Calculated properties

We ran HSE06 hybrid DFT on Cs2LiAlCl6 [Fm-3m] (+2.25% biaxial strain in the (111) plane, other dimensions held) and found that its lowest ω_opt(Γ) (< 0 if imaginary) is -106.4 1/cm.
We ran PET-OMAD-S (machine-learned potential) on NaAlS2 [I-42d] and found that its lowest ω_opt(Γ) (< 0 if imaginary) is 91.94 1/cm.
When anatase TiO2 [I41/amd] (-1% biaxial strain in the (100) plane) is calculated with DFT (PBEsol), the lowest ω_opt(Γ) (< 0 if imaginary) is 131.3 1/cm, the κl,avg (300 K) is 10.14 W m⁻¹ K⁻¹, the lattice thermal conductivity perpendicular to the c axis at 300 K is 12.29 W m⁻¹ K⁻¹, the lattice contribution to the c-axis thermal conductivity at 300 K is 5.822 W m⁻¹ K⁻¹ and the directionally averaged lattice thermal conductivity at 300 K without isotope scattering is 10.17 W m⁻¹ K⁻¹. In the lab, TiO2 (I41/amd) shows a thermal conductivity of 13.9 W/(m K) (film, 345 nm, in the basal plane, 295 K, beam-offset time-domain thermoreflectance) and a thermal conductivity of 4.3 W/(m K) (film, 345 nm, along c, 295 K, time-domain thermoreflectance). In the lab, TiO2 (anatase, I41/amd) shows a thermal conductivity of 5.7 W/(m K) (300 nm polycrystalline sputtered film, through-thickness, electrical conductivity below 3 S/m, pulsed light heating thermoreflectance).
When In2Ga3As2Sb3 [R3m] is calculated with PET-OMAD-S (machine-learned potential), the lowest ω_opt(Γ) (< 0 if imaginary) is 27.69 1/cm.
When CoInO4 [P21/c] is calculated with DFT (PBEsol), the lowest ω_opt(Γ) (< 0 if imaginary) is 93.36 1/cm.
We ran WC on SrMgZnAl [F-43m] (under an applied pressure of 1.5 GPa) and found that its lowest ω_opt(Γ) (< 0 if imaginary) is 113.5 1/cm.
We ran HISS on Ta2Ni2Sn [Cmmm] and found that its lowest ω_opt(Γ) (< 0 if imaginary) is 75.31 1/cm.
We ran r2SCAN+rVV10 on Zr2SSe2Te [P3m1] and found that its lowest ω_opt(Γ) (< 0 if imaginary) is 20.52 1/cm.
We ran PET-OMat-S (machine-learned potential) on Cu6SnWSe4S4 [Imm2] (+1.6% equibiaxial strain in (010)) and found that its lowest ω_opt(Γ) (< 0 if imaginary) is 49.05 1/cm.
When V4C2PS [P-6m2] is calculated with DFT (PBEsol), the lowest ω_opt(Γ) (< 0 if imaginary) is 144.9 1/cm, the 300 K lattice-scattering resistivity in the basal plane is 28.42 μΩ-cm, the c-axis electron-phonon resistivity at 300 K is 32.49 μΩ-cm, the electron-phonon mass enhancement parameter λ is 0.511 and the conduction-electron mean free path at 300 K is 4.042 nm.
When CSi3 [P-6m2] (biaxially strained by +2.25% in the (0001) plane, cell otherwise fixed) is calculated with PET-OMat-S (machine-learned potential), the lowest ω_opt(Γ) (< 0 if imaginary) is 74.76 1/cm.
We ran DFT (PBEsol) on CdZn4Se5 [I-4m2] (using the MgZn4Se5 cell parameters) and found that its lowest ω_opt(Γ) (< 0 if imaginary) is 39.58 1/cm.
When vanadium diphosphide [C2/m] (+0.8% strain applied along the [001] axis) is calculated with PET-MAD-S 1.6 (machine-learned potential), the lowest ω_opt(Γ) (< 0 if imaginary) is 219.3 1/cm.
When Pt4Pd3Si [I4/mmm] is calculated with DFT (PBEsol), the lowest ω_opt(Γ) (< 0 if imaginary) is 74.27 1/cm.
We ran DFT (PBEsol) on Cs2CaCl2I2 [I4/mmm] (under uniaxial strain of +3% in the [100] direction, other dimensions fixed) and found that its lowest ω_opt(Γ) (< 0 if imaginary) is 28.16 1/cm, its average ε∞ is 3.059 and its orientationally averaged refractive index in the long-wavelength limit is 1.749.
When Lu2SnN [R-3m] is calculated with SevenNet-l3i5 (machine-learned potential), the lowest ω_opt(Γ) (< 0 if imaginary) is 80.26 1/cm.